DFT results

| Formula | Symmetry | expt. | Theory | Equilibrium volume at 300 K (r2SCAN + phonons) [Å^3/atom] |
|---|---|---|---|---|
| LaEu$_{3}$Pd$_{4}$ | #229 | - | r2SCAN, at 300 K with vibrations | 24.02 |
| ErGa2 | P6/mmm | volume = 20.26 Å³/atom (diffraction) | r2SCAN, at 300 K with vibrations | 20.41 |
| Na2AuAs | Cmcm | - | r2SCAN, at 300 K with vibrations | 23.06 |
| NpS$_{2}$ | #225 | - | r2SCAN, at 300 K with vibrations | 23.06 |
| YRhB$_{4}$ | #65 | - | r2SCAN, at 300 K with vibrations | 10.31 |
| LBO (LiB3O5) | Pna21 | volume = 9.11 Å³/atom (198 K, diffraction) | r2SCAN, at 300 K with vibrations | 9.02 |
| AcTeBr | #129 | - | r2SCAN, at 300 K with vibrations | 34.05 |
| La$_{3}$Te$_{4}$Br | #62 | - | r2SCAN, at 300 K with vibrations | 34.95 |
| HoPdPb | #189 | - | r2SCAN, at 300 K with vibrations | 22.53 |
| zincblende MgSe | #216 | - | r2SCAN+rVV10, at 300 K with vibrations | 26.22 |
| LiRh2P | Fm-3m | - | r2SCAN, at 300 K with vibrations | 11.82 |
| TmRh3B2 | P6/mmm | - | r2SCAN, at 300 K with vibrations | 13.04 |
| Cs$_{2}$NbSbO$_{6}$ | #11 | - | r2SCAN, at 300 K with vibrations | 20.63 |
| Zr$_{2}$BN | #63 | - | r2SCAN+rVV10, at 300 K with vibrations | 12.91 |
| La$_{2}$ThBe$_{3}$Si$_{3}$ | #193 | - | r2SCAN+rVV10, at 300 K with vibrations | 20.06 |
| KAgTe | P4/nmm | - | r2SCAN+rVV10, at 300 K with vibrations | 30.58 |
| LaRe4Ge2 | Cmmm | - | r2SCAN, at 300 K with vibrations | 18.28 |
| TbNbO4 | C2/c | volume = 12.99 Å³/atom (296 K, diffraction) | r2SCAN, at 300 K with vibrations | 12.56 |